Simulation summary

Task: estimate the EAM (force field) result for CoFe (space group P-6m2).
Answer: bulk modulus 156 GPa
In the lab, CoFe (Pm-3m) shows a bulk modulus of 188 GPa (300 K).

Q: What does MACE-MPA-0 (machine-learned potential) give for TaWCo6 (space group P-6m2)?
A: The bulk modulus is 244 GPa.

Q: What does PBEsol give for Ni3Si (space group Pm-3m)?
A: The bulk modulus is 249 GPa.

Task: estimate the rVV10 result for Si-I.
Answer: bulk modulus 87 GPa
When it is measured, the bulk modulus is 99 GPa (experimental reference value).

Task: estimate the PBE+D3(BJ) result for PtTe2 (space group P-3m1).
Answer: bulk modulus 73 GPa

Q: What does r2SCAN give for GaAl5N3P3 (space group P3m1)?
A: The bulk modulus is 122 GPa.

Q: What does SevenNet-0 (machine-learned potential) give for Hf2Zr3Ti2N7 (space group C2/m)?
A: The bulk modulus is 276 GPa.

Task: estimate the SevenNet-l3i5 (machine-learned potential) result for TiTa2V5C4 (space group P3m1).
Answer: bulk modulus 200 GPa